Computed values

Crystal	Symmetry	Case	Theory	Result	lab value
Na5Hf2F13	C2/m	-	DFT-r2SCAN	B0 52 GPa	-
CuCoO2 delafossite	-	-	DFT-r2SCAN	average volume per atom 9.8 Å3/atom	volume = 10.05 Å³/atom (diffraction)
wurtzite GaN	-	substitutional Sr on the Ga site	r²SCAN, against HSE06's band edges	defect acceptor level above the valence band edge 0.92 eV; depth of the defect's deepest level from the nearer band edge 0.92 eV	-
YAu4Si2	Cmmm	-	DFT-r2SCAN	net spin moment 0.00 μ_B/atom	-
La2Ni5B4	C2/m	-	DFT-r2SCAN	ΔEf -0.48 eV per atom	-
Ti3Ta2C4	C2/m	-	DFT-r2SCAN	crystallographic density Dx 8.72 g cm⁻³; energy relative to competing phases 18 meV atom⁻¹; E_coh 7.60 eV per atom; electronic density of states at the Fermi level N(EF) 0.33 per eV per atom	-
CuInSeS	I212121	-	r²SCANh	average volume per atom 22.8 Å3/atom	-
ordered CdTe0.8Se0.2	P3m1	-	DFT-r2SCAN	average volume per atom 34.0 Å3/atom	-